We ran GGA-PBEsol on Sc₂Se [P6₃/mmc, hexagonal] and found that its formation energy is -1.03 eV/atom.
When Zr₂CSb [P6₃/mmc, hexagonal] is calculated with SevenNet-l3i5 (machine-learned potential), the volume is 18.3 Å³/atom.
When Ba₃SiSe₂S₂O [Cm, monoclinic] is calculated with GGA-PBEsol, the formation energy is -1.90 eV/atom.
We ran r2SCAN-L on BiAlS₃ [P2₁/m, monoclinic] (remark: doubtful: it includes the strain energy of another functional's geometry) and found that its formation energy is -0.81 eV/atom.
When 2H-Au (starting from hexagonal close packing) is calculated with GW (G0W0 from PBE), the density of states within about 0.2 eV of the Fermi level is 0.283 states/eV per atom and the mean Fermi velocity is 13.73 10⁵ m/s.
We ran LDA on Al₄N₂PAs [Pmm2, orthorhombic] and found that its density of states within about 0.2 eV of the Fermi level is 0.123 states/eV per atom.
We ran BLYP+D3 on α-O [C2/m, monoclinic] (under an applied pressure of 4.5 GPa) and found that its calculated band gap is 0.59 eV.
We ran PET-OMAD-S (machine-learned potential) on SnHgS2 [P-3m1] and found that its volume is 25.1 Å³/atom.
Experiment gives unstrained PbTe (Fm-3m) a highest zone-centre phonon of 31.7 cm⁻¹ (a transverse optical mode, at 300 K). We ran LDA on PbTe [P6₃/mmc, hexagonal] (+1.6% uniaxial strain parallel to [112̄0]) (remark: without LO-TO splitting) and found that its highest zone-center phonon frequency is 111 cm-1.
When unstrained ZnAl2Se4 (I-4) is measured, the volume is 23.58 Å³/atom (diffraction). We ran GGA-PBEsol on ZnAl₂Se₄ [I4̄2m, tetragonal] ((110) plane strained biaxially by -1%) and found that its volume is 23.0 Å³/atom.
When NiRh3Al8 [Pm-3m] is calculated with MS-B86bl, the formation energy is -0.62 eV/atom.
We ran HSE12s on Cs₂RbInF₄ [P2/m, monoclinic] and found that its calculated band gap is 4.16 eV.
We ran HISS+SOC on Hg4S3Te [R3m] (on the lattice of Cd4S3Te) and found that its calculated band gap is 0.00 eV.
When SnPt₃Te₈ [C2/m, monoclinic] is calculated with r2SCAN+D3(BJ), the density is 9.005 g/cm³, the mean distance to the nearest neighbour is 2.727 Å, the lattice constant a is 23.22 Å, the lattice constant b is 4.073 Å, the lattice constant c is 7.042 Å and the β of the conventional cell is 107.3 °.
When KNa₂Ag₃SbP [R3m, rhombohedral] is calculated with rev-vdW-DF2, the calculated band gap is 0.44 eV.
When Zr₄Fe₂Pt₂Bi₃Sb [C2, monoclinic] is calculated with HSE, the calculated smallest direct gap is 1.615 eV.